Simulation summary

In experiments on KBiSe2 (R-3m) at ambient pressure, the volume is 30.22 Å³/atom (298 K, diffraction). At the DFT-r2SCAN level, KBiSe2 in R3m, rhombohedral (at a pressure of 6 GPa) shows an atomic volume of 27.1 Å3/atom. According to rVV10, H2Sn2SOI2 in Cm, monoclinic has a ΔH_f of -0.78 eV per atom. At the DFT-PBEsol level, TaPt6Al in P4/mmm shows a density of states within about 0.2 eV of the Fermi energy of 0.205 states/eV per atom, a modulus of rigidity (Hill average) of 111.7 GPa, an E_Hill of 294.1 GPa, a c11 of 383.1 GPa, a c12 of 212.6 GPa and a c13 of 210.2 GPa. According to MEAM (force field), A15 iron in Pm-3n, cubic (+2.4% (001) biaxial strain, out-of-plane dimension fixed) has a lowest optical-branch frequency at the BZ center (negative for an imaginary mode) of 117.9 1/cm. According to DFT-HSE06, Sc2Ga3N5 in Imm2 has a theoretical band gap of 3.66 eV. At the DFT-r2SCAN level, Cd4Hg2Se4TeS in Cm, monoclinic shows an a-axis lattice constant of 16.13 Å, a cell parameter along the b axis of 4.376 Å, a cell parameter along the c axis of 10.39 Å, a theoretical density of 6.233 g/cm3, a mean nearest-neighbor separation of 2.642 Å and a lattice angle β of the conventional cell of 105.6 °. At the r2SCAN-L level, HfZr3P4 in Pm-3m, cubic shows an atomic volume of 18.3 Å3/atom. According to HSE06+D3, LuHTeSe in Pm, monoclinic has a theoretical lowest direct bandgap of 2.087 eV.